Task: estimate the r²SCAN+rVV10 result for K3OI (Pm-3m).
Answer: mean atomic volume 29 Å³/atom
When it is measured, the volume is 29.49 Å³/atom (diffraction).

Task: estimate the r2SCAN result for LiIrGa (P63/mmc).
Answer: ρ 11.64 g/cc, ΔE vs. competing phases 46 meV/atom, cohesive energy E$_c$ 4.30 eV per atom and N(E$_F$) 0.31 per eV per atom

Task: estimate the r²SCAN+rVV10 result for BeCaI$_4$ (Pmn2$_1$).
Answer: mean atomic volume 37 Å³/atom

Task: estimate the r2SCAN result for InMg$_2$S$_2$Br$_3$ (C2/m).
Answer: magnetization M 0.0 μB/atom